First-principles data

Hg2Cd2Te3Se (100) (Pmm2) / r2SCAN+rVV10 / surface energy σ 0.32 J/m²
Ti3C2N (P-3m1) / r2SCAN / density 5.04 g/cc / ΔE vs. competing phases 27 meV per atom / D(E_F) 0.25 per eV per atom
barium lutetium hafnium sulfide (BaLu2Hf4S12) (C2/m) / r2SCAN+rVV10 / shear modulus μ 25 GPa / E 62 GPa
Nd3InB24 (Im-3m) / r2SCAN / B_0 170 GPa
Zr2ON2 (P1), spin-restricted / r2SCAN / volume per atom 13.1 A^3/atom
thallium strontium oxide (Tl2Sr4O7) (Cmcm), (130)-oriented surface / r2SCAN / surface energy σ 0.68 J/m²
In2GaBAs4 (102) (I-4) / r2SCAN / surface energy σ 0.65 J/m²
RbYThTiO6 (P4/nmm) / r2SCAN+rVV10 / density 6.40 g/cc / ΔE vs. competing phases 16 meV per atom / cohesive energy (E_coh) 6.93 eV atom⁻¹
calcium lead zirconium oxide (Ca2PbZrO6) (P21/c) / r2SCAN / density 5.94 g/cc / ΔE vs. competing phases 13 meV per atom / cohesive energy (E_coh) 5.74 eV atom⁻¹
cesium silver telluride (CsAgTe) (Pmma) / HSE06 / theoretical band gap E_g 2.25 eV
CuPt-ordered InGaAs2 (01-15) / r2SCAN+rVV10 (remark: may be polar) / surface energy σ 0.93 J/m²
NaZr2N3 (P-3m1) / r2SCAN / net spin moment 0.00 μB/atom
Ca2Al2Ge2Te (P3m1), elements: metals / r2SCAN / lowest antisite pair formation energy 2.20 eV
AuGa15As15I (Cm) / r2SCANh / volume per atom 23.3 A^3/atom
Zn9O8(OH)F (C2) / HSE06+D3 / formation energy per atom -1.54 eV atom⁻¹
AlAsO4 (R-3) / r2SCAN+rVV10 / net spin moment 0.00 μB/atom
Zr-Pd-In compound Zr3Pd5In (P4/nmm) / r2SCAN / theoretical band gap E_g 0.00 eV
Sc6Al4N3 (C2/m) / r2SCAN / shear modulus μ 83 GPa / E 202 GPa
SbO2(OH) (P-1) / r2SCAN+D4 / shear modulus μ 29 GPa / E 74 GPa
NaLi5Cu4Be5Sn4SiS20 (I-4) / r2SCANh / net spin moment 0.00 μB/atom
LuGeO3 (P41212) / r2SCAN / density 7.51 g/cc / ΔE vs. competing phases 68 meV per atom / cohesive energy (E_coh) 6.10 eV atom⁻¹
GdNiO3 (gadolinium nickelate) (Pnma), (11-2)-oriented surface / r2SCAN / surface energy σ 1.41 J/m²
nickel boride (Ni4B3) (Pnma) / PBEsol / volume per atom 8.2 A^3/atom [expt.: volume 8.36 Å³/atom (diffraction)]
thallium titanium tantalum sulfide (TlTi2TaS6) (P-31m) / r2SCAN / B_0 36 GPa
Rb31SrLaTi7O32 (P1) / r2SCANh / formation energy per atom -2.19 eV atom⁻¹
Hf2N (Pnnm), (211) surface / r2SCAN / surface energy σ 2.40 J/m²
lithium actinium magnesium nitride (LiAcMgN2) (P2/m) / r2SCAN / density 6.37 g/cc / ΔE vs. competing phases 91 meV per atom / cohesive energy (E_coh) 4.17 eV atom⁻¹
SrLuScGa2OS6 (P312) / HSE06 / theoretical minimum vertical gap between the valence and conduction bands 3.03 eV
Zn30GeTe24S5 (C2) / HSEsol / volume per atom 26.2 A^3/atom
copper gallium oxide (Cu2GaO4) (I41/amd), (001)-oriented surface / r2SCAN / surface energy σ 0.88 J/m²
Ti-Ni-Pd compound TiNi2Pd (P4/mmm), (111)-oriented surface, slab: large / the study of adsorption in BEEF-vdW (on RPBE's structures) / standard deviation of the carbon adsorption energy over the BEEF-vdW ensemble 0.39 eV / standard deviation of the oxygen adsorption energy over the BEEF-vdW ensemble 0.17 eV / BEEF-vdW ensemble uncertainty in the adsorption energy difference between C and O 0.43 eV
In17NbSb6S36 (Pm) / HSEsol / net spin moment 0.03 μB/atom